We ran PET-OMat-S (machine-learned potential) on Ta4NbV3Fe4 (P2/m) and found that its Hill shear modulus is 65.30 GPa, its aggregate Young's modulus Y (VRH) is 175.8 GPa, its Poisson's ratio (Hill) is 0.346, its vL (polycrystal) is 4.933 km s⁻¹, its transverse elastic wave velocity in the polycrystal is 2.391 km s⁻¹ and its elastic Debye temperature θD is 328.4 K.
When ZrPt2S2Se4 (Cm) is calculated with M06-SX, the computed minimum vertical band gap is 1.815 eV.
We ran DFT-PBEsol on TiFeIrZn (F-43m) (spins tetrahedral) and found that its ⟨dNN⟩ is 2.569 angstrom.
When NiFe8Pt3 (P2/m) is calculated with DFT-PBEsol, the ΔHf is -0.07 eV/atom.
When B2Se3 (P3_121) is calculated with DFT-PBEsol, the effective mass of electrons is 1.27 mₑ.
When NbPd3Ge2 (P6_3/mmc) (in the NbNi3Ge2 lattice) is calculated with AM05, the density of states within about 0.4 eV of the Fermi energy is 0.575 states/eV per atom.
We ran AM05 on Nb2WVSe8 (Cmmm) and found that its total magnetic moment per atom is 0.11 μ_B/atom.
When orthorhombic HgO (-2.4% [010] uniaxial strain) is calculated with DD-r²SCANH, the computed minimum vertical band gap is 2.756 eV and the median of the energy distribution of optical transitions is 7.017 eV.
We ran DFT-r2SCAN on Cu4Ni (I4/mmm) and found that its density of states within about 0.2 eV of the Fermi energy is 0.489 states/eV per atom.
When Zn3CdHg2S6 (P1) is calculated with DFT-HSE06, the atomic volume is 22.7 Å^3/atom.
When SrRu2Ga5 (Immm) is calculated with PET-OMat-S (machine-learned potential), the atomic volume is 19.3 Å^3/atom.
We ran DFT-r2SCAN on thoreaulite (Ta2SnO6) (+2% [010] uniaxial strain) and found that its energy relative to the unstrained structure is 2.520 meV per atom and its uniaxial tensile stress (negative in compression) is 3.162 GPa.
When Zn7S5SeTe (R3m) is calculated with DFT-r2SCAN, the atomic volume is 17.6 Å^3/atom.
We ran r²SCAN+D3(BJ) on orpiment (As2S3) (under biaxial strain of -1% in the (010) plane) and found that its atomic volume is 23.1 Å^3/atom. Experiment gives unstrained As2S3 (P21/c) a volume of 23.38 Å³/atom (diffraction).
When Hf3Zr2RuN6 (P3m1) is calculated with SOGGA11, the atomic volume is 11.6 Å^3/atom.
We ran DFT-r2SCAN on SiCoGe (Pnma) and found that its unit-cell parameter a is 7.042 angstrom, its b-axis lattice constant is 3.774 angstrom, its cell length c is 6.321 angstrom, its ρ_calc is 6.312 g/cm³, its ⟨dNN⟩ is 2.307 angstrom and its minimum first-shell distance around Co is 2.259 angstrom.